With DFT-LDA, we obtain for Sn7CuO8 (I4mm, #107) a DOS within ~0.4 eV of EF of 0.143 states/eV per atom. Calculations on Mn7FeNi8 (Fmmm) (-0.5% uniaxial strain along [100]) with DFT (PBE) yield a DOS within ~0.4 eV of EF of 0.810 states/eV per atom, a degree of spin polarisation around EF of -48.71 %, a highest spin moment of any atom of 3.459 μ_B, a strain energy per atom of 0.034 meV/atom and a tension-positive uniaxial stress of -0.282 GPa. Calculations on WNbS3Te (Pm, #6) with PBE+D3(BJ) (remark: doubtful) yield a DOS within ~0.4 eV of EF of 0.501 states/eV per atom. With r2SCAN meta-GGA, we obtain for Ag2Mg (Fd-3m, #227) (remark: doubtful: the k-mesh, or the interpolation on it, may be too coarse) a DOS within ~0.4 eV of EF of 0.397 states/eV per atom. Calculations on ordered W0.25Mo0.75C (P63/mmc, #194) with DFT-LDA yield a DOS within ~0.4 eV of EF of 0.329 states/eV per atom. With DFT (PBE), we obtain for Al6CoRh3Ru2 (Pmmm, #47) (-3% strain along [001], no Poisson relaxation) a DOS within ~0.4 eV of EF of 0.321 states/eV per atom, a strain energy per atom of 13.77 meV/atom and a tension-positive uniaxial stress of -11.47 GPa. Calculations on Mo2NbTaZr4N8 (Fmm2, #42) (+1% equibiaxial strain in (001)) with DFT (PBE) yield a DOS within ~0.4 eV of EF of 0.345 states/eV per atom. Calculations on Sn2Au7Rb4 (R-3m, #166) with PBEsol+SOC yield a DOS within ~0.4 eV of EF of 0.266 states/eV per atom. Calculations on SnNi2Nb8Si (P422, #89) (+1.5% equibiaxial strain in (110)) with DFT (PBEsol) yield a DOS within ~0.4 eV of EF of 0.914 states/eV per atom, a strain energy per atom of 7.174 meV/atom and a mean in-plane stress σ∥ (positive = tensile) of 4.819 GPa. Calculations on GaAlNi8La2 (P-6m2, #187) with DFT (PBE) yield a DOS within ~0.4 eV of EF of 0.672 states/eV per atom. With DFT (PBE), we obtain for Al8Mn4Lu (I4/mmm, #139) (at p = 4 GPa) a DOS within ~0.4 eV of EF of 0.631 states/eV per atom. With DFT-LDA, we obtain for LiNa5Se6 (P-62m, #189) (+1.6% strain applied along the [001] axis) a DOS within ~0.4 eV of EF of 0.313 states/eV per atom. Calculations on NbTaSe5 (Cmcm, #63) with r2SCAN meta-GGA yield a DOS within ~0.4 eV of EF of 0.479 states/eV per atom. Calculations on Nb2SSe2Te (P3m1) (P3m1 order with 31% unlike pairs) with rev-vdW-DF2 yield a DOS within ~0.4 eV of EF of 0.797 states/eV per atom and a ΔE relative to the P3m1 ordered structure (8% unlike pairs) of 0.988 meV/atom. With DFT (PBE), we obtain for Al3LaC3 (P63/mmc, #194) a DOS within ~0.4 eV of EF of 0.169 states/eV per atom. With revTPSS, we obtain for Pb4Pt (Ccce, #68) (in the unit cell of PtSn4) (remark: doubtful) a DOS within ~0.4 eV of EF of 0.354 states/eV per atom. With revPBE+D3(BJ), we obtain for Bi3Ca5 (P63/mcm, #193) (in the unit cell of Ba5Bi3) (remark: doubtful) a DOS within ~0.4 eV of EF of 0.504 states/eV per atom. With DFT (PBE), we obtain for Hf3ZrTi2N6 (Pm) a DOS within ~0.4 eV of EF of 0.372 states/eV per atom. With r2SCAN+D3(BJ), we obtain for AlSc2B3N6 (P3m1, #156) (in the unit cell of Ga2AlB3N6) a DOS within ~0.4 eV of EF of 0.288 states/eV per atom. Calculations on AgCo6W3Nb3 (Cm, #8) (+4.5% shear deformation between [010] and [001]) with r2SCAN meta-GGA yield a DOS within ~0.4 eV of EF of 1.014 states/eV per atom, a strain energy per atom of 8.398 meV/atom and a shearing stress (τ) of 4.402 GPa. With DFT (PBEsol), we obtain for ordered Ta0.25Nb0.75Se2 (P2/m, #10) (-0.75% strain applied along the [100] axis) a DOS within ~0.4 eV of EF of 0.646 states/eV per atom. Calculations on LaMnSi (P4/nmm) (spins ferromagnetic) with DFT (PBEsol) yield a DOS within ~0.4 eV of EF of 0.854 states/eV per atom, a degree of spin polarisation around EF of -46.44 % and a highest spin moment of any atom of 1.792 μ_B. Experiment gives LaMnSi (P4/nmm) an ordered moment of 3.27 μB (powder, for Mn, 1.4 K, neutron diffraction). Calculations on WTiO4 (Pmn21) (+1% biaxial strain in the (001) plane) with DFT (PBEsol) yield a DOS within ~0.4 eV of EF of 0.439 states/eV per atom, a strain energy per atom of 1.731 meV/atom and a mean in-plane stress σ∥ (positive = tensile) of 2.840 GPa. Calculations on HfMo5CN5 (P3m1) (-4.5% biaxial strain in the (11-20) plane) with r2SCAN meta-GGA yield a DOS within ~0.4 eV of EF of 0.393 states/eV per atom, a strain energy per atom of 100.7 meV/atom and a mean in-plane stress σ∥ (positive = tensile) of -35.33 GPa.